| compound | symmetry | case | theory | remark | result | lab value |
|---|---|---|---|---|---|---|
| Fe2NiGa | F-43m | - | r2SCAN+rVV10 | - | density of states within about 0.2 eV of the Fermi energy 0.457 states/eV per atom; mean Fermi speed 4.631 10⁵ m/s; near-EF spin polarization -19.03 %; maximum site-projected spin moment 2.862 μB | - |
| orthorhombic AlB₂PAs₂ | #44 | - | r²SCAN | - | directional harmonic mean hole mass ⟨1/mh*⟩⁻¹ 0.258 m_e | - |
| BaLaNiO4 | I4mm | - | MGGAC | - | density of states within about 0.2 eV of the Fermi energy 0.160 states/eV per atom | - |
| wurtzite SiGe | - | 2 GPa | HSE | without LO-TO splitting | maximum zone-center phonon frequency (no LO-TO splitting) 429 1/cm | Si0.5Ge0.5 (diamond-type random alloy, Fd-3m): highest zone-centre phonon = 490 cm⁻¹ (film, 300 K, Raman scattering) |
| tetragonal TaMo₂W₃ | #123 | - | MACE-MPA-0 (machine-learned potential) | - | incompressibility 342 GPa | - |
| orthorhombic Hg₃STe₂ | #36 | - | PET-MAD-S 1.6 (machine-learned potential) | - | Debye temperature from elastic constants 139.8 K | - |
| SO3 | P21/c | - | rVV10 | - | lowest optical phonon frequency at Γ (imaginary shown as negative) 47.19 1/cm | - |
| NaBaSF | P4/nmm | +3.6% uniaxial strain along [001] | r2SCAN+D3(BJ) | - | E_strain 3.929 meV/atom; longitudinal stress in uniaxial tension (+) or compression (−) 1.644 GPa | - |